Q: What does LDA give for NiAs-type CrTe [P63/mmc]?
A: The N(E) within ~0.2 eV of EF is 0.690 states/eV per atom, the spin polarization near the Fermi level is 44.04 % and the highest spin magnetic moment among all atomic sites is 3.690 Bohr magnetons.
As measured, it has an ordered moment of 2.45 μB (NiAs type, for Cr).

Q: What does GGA-PBEsol give for ordered Mg0.4Zn0.6Se [R3m]?
A: The elastic stiffness constant C33 is 103.3 GPa, the elastic stiffness constant C44 is 16.05 GPa, the polycrystalline Poisson's ratio ν (Hill average) is 0.336, the longitudinal wave speed cL in a polycrystal is 4.354 km s⁻¹, the aggregate shear-wave velocity VS is 2.165 km s⁻¹ and the Debye temperature ΘD from the average sound velocity is 251.4 K.

Q: What does LDA give for Co2FeSi [Fm-3m] (under biaxial strain of +2.25% in the (001) plane)?
A: The N(E) within ~0.2 eV of EF is 1.345 states/eV per atom, the average vF is 2.009 10⁵ m/s, the spin polarization near the Fermi level is -65.89 %, the highest spin magnetic moment among all atomic sites is 2.464 Bohr magnetons, the E_strained − E_unstrained is 4.014 meV per atom and the average of the two in-plane principal stresses (tension taken as positive) is 3.661 GPa.
Experimentally, unstrained Co2FeSi (L2_1 full Heusler, Fm-3m) has an ordered moment of 2.6 μB (for Fe, 300 K, XMCD at L2).

Q: What does PBEsol+DMFT give for TiZn2 [P-3m1] (in the ScZn2 lattice)?
A: The largest lasting magnetic moment of any d shell in the paramagnetic regime is 0.382 Bohr magnetons, the maximum short-time (τ = 0) d-shell moment is 1.835 Bohr magnetons and the effective mass enhancement is 1.335.

Task: estimate the r²SCAN+D4 result for CuAlCOCl4 [P-1] (-1% uniaxial strain along [100]).
Answer: cell volume per atom 23.0 Å³/atom
Measurements on unstrained CuAlCOCl4 (P-1) find a volume of 24.41 Å³/atom (298 K, diffraction).

Task: estimate the GGA-PBEsol result for CuAlO2 [Pna2_1].
Answer: bulk elastic modulus 112 GPa
In experiments on CuAlO2 (R-3m), the bulk modulus is 200 GPa (high-pressure X-ray diffraction).

Task: estimate the LDA result for scheelite LuVO4 (P = 10 GPa).
Answer: cell volume per atom 10.3 Å³/atom
Experimentally, LuVO4 (I41/amd) at ambient pressure has a volume of 12.80 Å³/atom (298 K, diffraction).

Task: estimate the GGA-PBEsol result for GaSb6P2As5 [R3m] (remark: without LO-TO splitting).
Answer: ω_max(Γ) 295 cm⁻¹

Task: estimate the MACE-MPA-0 (machine-learned potential) result for Sn3Si5 [R3m].
Answer: elastic stiffness constant C44 25.99 GPa, polycrystalline Poisson's ratio ν (Hill average) 0.327, Vickers hardness (empirical model) 4.289 GPa, longitudinal wave speed cL in a polycrystal 5.247 km s⁻¹, aggregate shear-wave velocity VS 2.661 km s⁻¹ and Debye temperature ΘD from the average sound velocity 300.9 K

Q: What does GGA-PBEsol give for Au2HgSnSSe3 [Cm] (in the Ag2HgSnSSe3 lattice) (remark: without LO-TO splitting)?
A: The ω_max(Γ) is 288 cm⁻¹.

Task: estimate the LDA result for CsK3RbF5 [Cm] (remark: doubtful: it includes the strain energy of another functional's geometry).
Answer: formation energy referenced to the C2/m phases of CsRb4F5 and CsK4F5 2.095 meV per atom

Task: estimate the HSE06 result for Cu2ZnHfSe4 [I-4].
Answer: calculated band gap 2.10 eV